First-principles data

AM05 gives orthorhombic Tl3AsS4 (space group #62) a cell parameter a of 9.103 angstrom, a lattice parameter b of 10.866 angstrom and a c of 9.171 angstrom. Measurements on Tl3AsS4 (Pnma) find a = 8.894, b = 10.855, c = 9.079 Å (diffraction, on the paper's own axes).

HSEsol gives tetragonal Ga4Pb4GeS12 (space group #114) a cell parameter a of 12.650 angstrom and a c of 6.088 angstrom. Experiment gives it a = 12.673, c = 6.128 Å (tetragonal).

r²SCAN predicts that hexagonal Tl (space group #194) has a cell parameter a of 3.535 angstrom and a c of 5.563 angstrom. Experiment gives Tl (P63/mmc) a = 3.46, c = 5.53 Å (hexagonal).

r2SCAN+D3 gives double perovskite TaYBa2O6 (space group #225) a cell parameter a of 8.436 angstrom. As measured, TaYBa2O6 (Fm-3m) has a = 8.435 Å (diffraction).